Simulation summary

According to PBEsol, rhombohedral BiSb₇ [R3m, rhombohedral] has an atomic volume of 30.7 A^3/atom.

According to BLYP, trigonal K₂PdF₆ [P3̄m1, trigonal] has an atomic volume of 16.3 A^3/atom. In experiments on K2PdF6 (P-3m1), the volume is 14.68 Å³/atom (diffraction).

According to LDA, La4TeSe3At4 [Cm] has an E_f of -1.69 eV per atom.

According to HSE06, tetragonal ZnSc₂SnN₄ [I4̄, tetragonal] has an average electron effective mass of 0.48 m_0.

According to r2SCAN, rhombohedral Li₃MoO₃F₃ [R3, rhombohedral] (biaxially strained by +2% in the (0001) plane, cell otherwise fixed) has a total energy per atom referenced to zero strain of 3.977 meV/atom and a mean in-plane stress σ∥ (positive = tensile) of 2.987 GPa.

According to SevenNet-l3i5 (machine-learned potential), rhombohedral Ba₃La₄O₉ [R3, rhombohedral] has an atomic volume of 20.1 A^3/atom.

According to SevenNet-l3i5 (machine-learned potential), rhombohedral VTiCN [R3m, rhombohedral] (external pressure of 2.5 GPa) has a wavenumber of the lowest-lying optical phonon at the Brillouin zone centre (negative if imaginary) of 132.8 cm⁻¹.

According to SevenNet-l3i5 (machine-learned potential), orthorhombic Co₂RhNi₃Zn₆ [Immm, orthorhombic] has an atomic volume of 12.4 A^3/atom.

According to HSE06, CsMgBiBr6 [P312] has a calculated Eg of 4.34 eV.

According to PBEsol, tetragonal CaCdSe₂ [P4/mmm, tetragonal] has a compression modulus of 60 GPa.

According to r2SCAN, GaSn [P-6m2] has an atomic volume of 23.2 A^3/atom.

According to r2SCAN, monoclinic MgAg₂Al₂ [C2/m, monoclinic] (ε_biax = +3.6% in the (001) plane) (remark: doubtful) has a total energy per atom referenced to zero strain of 14.43 meV/atom.

According to HSE06, tetragonal AlPN₂ [P4̄m2, tetragonal] has a calculated Eg of 0.00 eV.

According to mBEEF, tetragonal TaWIr₆ [P4/mmm, tetragonal] has an E_f of -0.53 eV per atom.

At the vdW-DF3-opt1 level, trigonal HfNbRu₂N₄ [P3m1, trigonal] (remark: doubtful: it includes the strain energy of another functional's geometry) shows an E_f of -0.56 eV per atom.

According to r2SCAN, orthorhombic Ga₂O₃ [Pbcn, orthorhombic] (-2% strain applied along the [001] axis) has a wavenumber of the lowest-lying optical phonon at the Brillouin zone centre (negative if imaginary) of 138.5 cm⁻¹.

According to HSE06, tetragonal Rb₂SBr₄ [I4/mmm, tetragonal] has an atomic volume of 39.2 A^3/atom.

At the LDA level, tetragonal scheelite LuNbO₄ (remark: doubtful: it includes the strain energy of another functional's geometry) shows an E_f of -3.54 eV per atom.

At the r2SCAN level, monoclinic SnPb₂SiO₈ [C2/m, monoclinic] shows a calculated Eg of 0.37 eV.

According to r2SCAN, Al2AsP [C222] has a calculated Eg (direct) of 1.811 eV.

According to MACE-MPA-0 (machine-learned potential), rhombohedral In₅NP₂As₂ [R3m, rhombohedral] (ε_biax = -0.8% in the (0001) plane) has an atomic volume of 25.2 A^3/atom.

According to r2SCAN+D3(BJ), monoclinic InAl₃N₂As₂ [Cm, monoclinic] has an atomic volume of 16.6 A^3/atom.

At the SG4 level, trigonal KIrTe₂ [P3̄m1, trigonal] shows an E_f of -0.50 eV per atom.

At the PET-MAD-S 1.6 (machine-learned potential) level, rhombohedral Ba₂LaPt₃Sn₃ [R32, rhombohedral] (remark: doubtful: the cell and its end members may not have kept one structure) shows a mixing energy relative to BaPtSn and LaPtSn in the P6̄m2 structure of 39.81 meV/atom.